Compound  Space group  Theory  Remark  Result  lab value
zinc blende aluminum nitride  -  BLYP  -  highest vibrational frequency at Γ including longitudinal-transverse optical splitting 866 cm-1; zone-center LO phonon frequency 866 cm-1  zone-centre LO phonon 902 cm⁻¹ (zincblende)
MnPt  P4/mmm  BEEF-vdW  -  a-axis lattice constant 2.852 Å; cell length c 3.716 Å  a = 2.827, c = 3.669 Å (diffraction)
orthorhombic heptachromium tricarbide  -  B3LYP  -  calculated smallest direct gap 0.67 eV  -
tetragonal Sr-122  I4/mmm, no. 139  vdW-DF2  -  spin magnetic moment μ_S on the iron atom 2.24 Bohr magnetons  ordered moment 1.01 μB (for Fe, in the slightly orthorhombic phase below 205 K, at 1.5 K, by neutron diffraction, on a powder)
wurtzite beryllium oxide  P6₃mc, no. 186  BLYP  -  volume 7.1 A^3/atom  volume 6.90 Å³/atom (diffraction)
wurtzite CdSe  P63mc  DFT-LDA  without LO-TO splitting  highest Γ-point phonon frequency 192 cm-1  -
monoclinic GeP  C2/m  revTPSS  -  ΔH_f -0.02 eV atom⁻¹  formation enthalpy -21 kJ/mol (298.15 K)
monoclinic aluminum chloride  C2/m, no. 12  revPBE  it relaxed far from the starting structure  a-axis lattice constant 6.109 Å; b 10.581 Å; cell length c 8.192 Å; lattice parameter β 103.51 deg  a = 5.914, b = 10.234, c = 6.148 Å (diffraction structure refinement, on the paper's own axes)
β-cadmium tellurite  -  vdW-DF2  -  volume 16.7 A^3/atom  volume 14.95 Å³/atom (293 K, diffraction)
orthorhombic iridium disulfide  Pnma, no. 62  hybrid DFT (HSE06)  -  calculated E_g 1.39 eV  optical gap 0.9 eV (orthorhombic, polycrystal, p-type)
forsterite (Mg2SiO4)  Pnma  revTPSS  -  bulk modulus B_0 125 GPa  bulk modulus 125 GPa (forsterite, 300 K)
hexagonal lanthanum bromide  P6₃/m, no. 176  BEEF-vdW  -  a-axis lattice constant 8.151 Å; cell length c 4.550 Å  a = 7.97, c = 4.51 Å (Y(OH)3 type)
monoclinic lanthanum dititanate  P2₁, no. 4  HSEsol  -  ΔH_f -3.58 eV atom⁻¹  -
CaMgSi  Pnma  DFT (r2SCAN)  -  a-axis lattice constant 7.473 Å; b 4.426 Å; cell length c 8.272 Å  a = 7.482, b = 4.432, c = 8.313 Å (on the paper's own axes)
monoclinic CuO  C2/c  DFT (PBE)  -  ΔH_f -0.57 eV atom⁻¹  formation enthalpy -37.6 kcal/mol (tenorite, 298 K)
α-gallium arsenate  -  vdW-DF2  -  a-axis lattice constant 5.108 Å; cell length c 11.751 Å  a = 4.997, c = 11.386 Å (experimental value quoted from Cambon et al.)
cubic In₃Ce  Pm3̄m, no. 221  LAK  -  spin magnetic moment μ_S on the cerium atom 1.07 Bohr magnetons  ordered moment 0.65 μB (AuCu3 type, for Ce)
monoclinic tantalum trichloride  C2/m, no. 12  r2SCANh  -  calculated smallest direct gap 1.32 eV  -
orthorhombic potassium chromate  Pnma, no. 62  PBE+U  -  a-axis lattice constant 7.770 Å; b 6.072 Å; cell length c 10.561 Å  a = 7.663, b = 5.922, c = 10.388 Å (diffraction, on the paper's own axes)
cubic SrF2  Fm-3m  BLYP  -  ΔH_f -4.09 eV atom⁻¹  formation enthalpy -1217.7 kJ/mol, or -4.2069 eV/atom (298 K)
cubic iron aluminate  Fd3̄m, no. 227  r2SCAN+rVV10  in its own antiferromagnetic order  magnetic moment 0.00 μB/atom  -
tetragonal CoZr₂  I4/mcm, no. 140  rev-vdW-DF2  -  volume 18.0 A^3/atom  volume 18.62 Å³/atom (diffraction)
orthorhombic PbVO₅SeF  Pbca, no. 61  PBE0  -  a-axis lattice constant 8.223 Å; b 13.131 Å; cell length c 9.928 Å  a = 8.147, b = 13.026, c = 9.812 Å (293 K, diffraction, on the paper's own axes)
monoclinic CuF2  P21/c  revPBE  in its own antiferromagnetic order  magnetic moment 0.00 μB/atom  -